Calculated properties

- BaMn2P2 (No. 139): r²SCAN volume per atom 21.3 Å3/atom [experiment: volume = 21.29 Å³/atom (diffraction)]
- CHf2In MAX phase: SCAN volume per atom 17.3 Å3/atom
- TiAl3-type Pd3Ta: RPBE volume per atom 15.9 Å3/atom [experiment: volume = 15.01 Å³/atom (diffraction)]
- TaNi3 (P21/m): revPBE volume per atom 12.6 Å3/atom [experiment: TaNi3 (Pmmn): volume = 12.22 Å³/atom (diffraction)]
- tetragonal CsO2 (No. 139): MACE-MPA-0 (a learned potential that was trained on PBE), at its own relaxed structure and not DFT's volume per atom 24.4 Å3/atom [experiment: volume = 24.55 Å³/atom (diffraction)]
- FeLa4Sb2Se10 (No. 57): r2SCAN+D3 (remark: D3 may have made this false) volume per atom 25.2 Å3/atom [experiment: volume = 25.19 Å³/atom (293 K, diffraction)]
- Na3As-type Na3Sb: SCAN volume per atom 28.8 Å3/atom [experiment: volume = 29.48 Å³/atom (diffraction)]
- AlO3Y (No. 62): RPBE volume per atom 10.7 Å3/atom [experiment: AlO3Y (P63/mmc): volume = 12.34 Å³/atom (diffraction)]